DFT results

AgF4Rh (Cmmm) / r2SCAN / ρ_calc 5.39 g cm⁻³ / decomposition energy ΔE_d (compound minus competing phases) 54 meV/atom / cohesive energy of the solid 3.53 eV/atom
Ga3NbNi4 (Im-3m) / PBE / ΔH_f -0.26 eV/atom
H2Mg8O9 (P-1) / r2SCAN+rVV10 / decomposition energy ΔE_d (compound minus competing phases) 43 meV/atom
demicheleite-(I) (BiIS) / r2SCAN+rVV10 / V/N 33.7 Å^3/atom [experiment: volume 29.62 Å³/atom (diffraction)]
Cl2Ni (R-3m) / HSE06 / computed minimum direct energy gap 4.37 eV / ρ_calc 3.07 g cm⁻³ [experiment: band gap 4.7 eV, density 3.55 g/cm³]
ScHSe (P-6m2) / r2SCAN / magnetic moment per atom 0.00 μB/atom
BeCaLi2N2 (R-3m) / AFQMC on cohesion (with the RPA's size correction) / AFQMC cohesive energy 3.88 eV/atom / correlation fraction of the cohesive energy (E_coh^corr/E_coh) 41 %
SrIr2In3 (P6/mmm) / r2SCAN / magnetic moment per atom 0.00 μB/atom
EuMg2As2 (P-3m1) / PBEsol with Hubbard-I f levels / computed energy gap within Hubbard-I (either gapless or with a 4f level as a gap edge) 1.5 eV
orthorhombic SnTi3 / r2SCAN / largest local moment 0.95 μ_B / saturation magnetization 0.00 T / abs((N_↑ − N_↓)/(N_↑ + N_↓)) at E_F 0.0 % / energy of the lowest non-ferromagnetic order relative to the ferromagnetic state -32 meV per magnetic atom
BrCa2MnO3 (Cmcm) / PBE / V/N 15.6 Å^3/atom
FeO6ReV (P-42_1m) / r2SCAN+rVV10 / ρ_calc 6.96 g cm⁻³ / cohesive energy of the solid 5.92 eV/atom / DOS(E_F) 0.217 per eV per atom
CrNiP4 (P21212), no spin / r2SCAN / compression modulus 152 GPa
KZnBi (P63/mmc) / PBE / ρ_calc 4.94 g cm⁻³ / decomposition energy ΔE_d (compound minus competing phases) -32 meV/atom / cohesive energy of the solid 1.80 eV/atom / DOS(E_F) 0.027 per eV per atom
AsTe2Zr2 (R-3m) / r2SCAN+D4 / magnetic moment per atom 0.00 μB/atom
hexagonal FeMnP (P-62m) / r2SCAN / DOS(E_F) 0.262 per eV per atom
Cl2SV (Imm2) / r2SCAN+U+rVV10 / ρ_calc 2.77 g cm⁻³ / decomposition energy ΔE_d (compound minus competing phases) 198 meV/atom
Rb3Mo7S14F3 (P-1) / r2SCAN / V/N 21.8 Å^3/atom
CuO6P2 (C2/c) / PBEsol / V/N 12.4 Å^3/atom
Cl4HgN2Ti2 (P2_1/c) / r2SCAN+rVV10 / ΔH_f -1.52 eV/atom
Eu2I3Br (P21/m) / r2SCAN+rVV10 / compression modulus 29 GPa
C2O6Rb2Sn (R-3m) / HSE06 / computed energy band gap 4.03 eV
H2NNa (P4_222) / r2SCAN / V/N 12.4 Å^3/atom [experiment: H2NNa (Fddd): volume 11.79 Å³/atom (diffraction)]
Ca2Fe2Mo3O9 (Cm) / r2SCAN+U / ρ_calc 5.61 g cm⁻³ / decomposition energy ΔE_d (compound minus competing phases) 21 meV/atom
Ag3ClS (R3) / r2SCAN / V/N 21.6 Å^3/atom
BrIPt (Pc) / r2SCAN+D4 / ΔH_f -0.20 eV/atom
Br5MnTl3 (C2/c) / r2SCAN+rVV10 / ΔH_f -1.01 eV/atom
As2Cu4Mg (R-3m) / r2SCAN / computed energy band gap 0.00 eV
F27Ti7 (C2) / r2SCANh / magnetic moment per atom 0.03 μB/atom
Al5CoOs3 (Cmcm) / r2SCAN / ρ_calc 10.68 g cm⁻³ / decomposition energy ΔE_d (compound minus competing phases) 39 meV/atom / cohesive energy of the solid 5.73 eV/atom / DOS(E_F) 0.40 per eV per atom
ZnBe3MnS5 (P3m1) / r2SCAN+rVV10 / ΔH_f -1.10 eV/atom
CrMgN2 (I-42d) / PBE / magnetic moment per atom 0.48 μB/atom